DFT results

When LaTaAs (P4/nmm) is calculated with HSE06, the volume per atom is 22.8 Å3/atom.
We ran PBEsol on Mg$_{2}$BeHg$_{3}$Te$_{6}$ (P3m1) (remark: doubtful: the gap is so narrow that the bands may be crossed or inverted) and found that its theoretical lowest direct band-gap energy E$_{dir}$ is 0.046 eV.
We ran TM on wurtzite AlSb and found that its enthalpy of formation is -0.04 eV/atom. When AlSb (F-43m) is measured, the formation enthalpy is -12.034 kcal/mol (298 K).
When YInSTe (R3m) is calculated with optPBE-vdW (remark: without LO-TO splitting), the top zone-centre optical mode is 212 cm^-1.
We ran r2SCAN+rVV10 on Ca$_{2}$LaNbO$_{6}$ (R3) (biaxially strained by +1% in the (0001) plane) and found that its theoretical E$_{gap}$ is 4.21 eV.
When Ni$_{2}$B (C2/m) is calculated with PBEsol (remark: without LO-TO splitting), the top zone-centre optical mode is 694 cm^-1.
When Nb$_{2}$C (P$\bar{3}$m1) is calculated with optB88-vdW, the electronic DOS in a window of about ±0.4 eV centered on the Fermi energy is 0.530 states/eV per atom.
We ran TM on Pt$_{2}$MgGa (P4/mmm) (at the lattice parameters of Pt$_{2}$AgGa) and found that its electronic DOS in a window of about ±0.2 eV centered on the Fermi energy is 0.245 states/eV per atom and its Fermi-surface average of v$_{F}$ is 8.803 10⁵ m/s.
We ran PET-MAD-S 1.6+D3(BJ) (machine-learned potential) on TiSnPtS6 (R3) (at 2 GPa) and found that its volume per atom is 19.5 Å3/atom.
We ran PBEsol on RbAgSe (P4/nmm) (remark: without LO-TO splitting) and found that its top zone-centre optical mode is 138 cm^-1.
When CaHgBr2 (R-3m) (on the lattice of CaHgI2) is calculated with HSE06, the theoretical lowest direct band-gap energy E$_{dir}$ is 4.517 eV.
We ran B3PW91 on Ag2LuGaSe2Te2 (C2) and found that its theoretical lowest direct band-gap energy E$_{dir}$ is 2.309 eV.
When Li3LaAs2 (P-3m1) is calculated with mBJ, the theoretical lowest direct band-gap energy E$_{dir}$ is 1.378 eV.
We ran vdW-DF-cx on LaTi2CoPd (I4mm) and found that its volume per atom is 18.7 Å3/atom.
When LiIO3 (P63) (+1.6% biaxial strain in the (0001) plane) is calculated with r2SCAN, the volume per atom is 13.7 Å3/atom. As measured, unstrained LiIO3 (P63) has a volume of 13.44 Å³/atom (diffraction).
We ran r2SCAN on MnLi$_{5}$ (Cmmm) (remark: not the ground state) and found that its volume per atom is 19.1 Å3/atom.
When SiC (Imm2) (at 10 GPa) is calculated with HSE06, the theoretical lowest direct band-gap energy E$_{dir}$ is 2.510 eV. When SiC (3C, F-43m) at ambient pressure is measured, the smallest direct gap is 6.0 eV (298 K).
When ordered Ba$_{0.5}$Sr$_{2.5}$SiO$_{5}$ (Fmm2) is calculated with r2SCAN, the max. Γ phonon freq. (computed cell) is 938.7 cm^-1 and the mixing enthalpy with respect to I4/mcm Ba$_{3}$SiO$_{5}$ and I4/mcm Sr$_{3}$SiO$_{5}$ is 23.31 meV/atom.
We ran r2SCAN on MgNi$_{3}$Ag$_{2}$ (P$\bar{3}$m1) (at the lattice parameters of MgPd$_{3}$Ag$_{2}$) (remark: without LO-TO splitting) and found that its top zone-centre optical mode is 217 cm^-1.
We ran r2SCANh+SOC on Sn2PbSSeTe (I4mm) and found that its theoretical E$_{gap}$ is 0.25 eV.
When ScTiS (P4/nmm) is calculated with PBEsol+SOC, the electronic DOS in a window of about ±0.2 eV centered on the Fermi energy is 0.877 states/eV per atom, the max. atomic spin moment m$_{s}$ is 0.367 Bohr magnetons and the maximum on-site orbital magnetic moment (absolute value) is 0.007 Bohr magnetons.
When ErNbAl$_{4}$ (F$\bar{4}$3m) is calculated with MACE-MPA-0 (machine-learned potential), the volume per atom is 17.8 Å3/atom.
We ran B3LYP on ZnTlAlSe$_{3}$Te (P1) (remark: without LO-TO splitting) and found that its top zone-centre optical mode is 337 cm^-1.
When In2C3N6 (C2/m) (+1.5% uniaxial strain along [100]) is calculated with r2SCAN, the lowest zone-center optical phonon frequency (negative if imaginary) is 40.57 cm^-1.
We ran HSE06 on Cs$_{2}$YbCl$_{4}$ (I4/mmm) (pressurized to 4.5 GPa) (remark: doubtful) and found that its volume per atom is 31.4 Å3/atom.
We ran PET-OMat-S (machine-learned potential) on Mg$_{2}$SiSe$_{4}$ (I$\bar{4}$2m) (remark: without LO-TO splitting) and found that its top zone-centre optical mode is 417 cm^-1.
When Sr2Sb2O5 (C2/m) is calculated with MACE-MPA-0 (machine-learned potential), the bulk modulus K is 37 GPa.
We ran PBEsol+DMFT on Nb$_{2}$VRh (P4/mmm) (biaxially strained by +1.5% in the (001) plane) and found that its maximum long-time d-shell magnetic moment in the paramagnetic phase is 0.257 Bohr magnetons, its largest equal-time local magnetic moment of any d shell is 1.836 Bohr magnetons and its mass enhancement m*/m is 1.212.
We ran PBEsol on ZrInSeS (R3m) and found that its electronic DOS in a window of about ±0.2 eV centered on the Fermi energy is 0.445 states/eV per atom, its Fermi-surface average of v$_{F}$ is 4.590 10⁵ m/s, its shear modulus (VRH average) is 23.66 GPa, its Young's modulus (Voigt–Reuss–Hill average) is 60.01 GPa, its elastic constant C$_{11}$ is 100.9 GPa and its elastic constant C$_{12}$ is 32.18 GPa.
When AgCr$_{4}$NiS$_{8}$ (F$\bar{4}$3m) (at the lattice parameters of AgCr$_{4}$NiSe$_{8}$) is calculated with PET-OMat-S (machine-learned potential) (remark: without LO-TO splitting), the top zone-centre optical mode is 313 cm^-1.
When Ac$_{2}$NTeI (C2/m) is calculated with PBEsol (remark: doubtful), the static dielectric constant ε$_{0}$ is 14.2.
When GaAlB2N4 (R3m) (at 9 GPa) is calculated with PBEsol, the lowest zone-center optical phonon frequency (negative if imaginary) is 114.9 cm^-1, the lattice thermal conductivity (κ$_{xx}$ + κ$_{yy}$ + κ$_{zz}$)/3 at 300 K is 49.88 W/mK, the lattice thermal conductivity κ$_{⊥}$ (normal to c) at 300 K is 62.26 W/mK and the average κ$_{L}$ at 300 K (isotopically pure) is 52.60 W/mK.